DFT results

1. trigonal AgSbP2Se6 in P-31c: r2SCAN+rVV10 volume 25.4 Å³/atom
2. Tl2HgHfTe4 in I-42m: r2SCAN volume 33.9 Å³/atom
3. tetragonal sodium tetrafluoroaurate (NaAuF4) in I4/mcm: HSE06 volume 14.4 Å³/atom; vs measured: volume 13.90 Å³/atom (diffraction)
4. hexagonal CuCa3Si5 in P-62m: r2SCAN volume 20.1 Å³/atom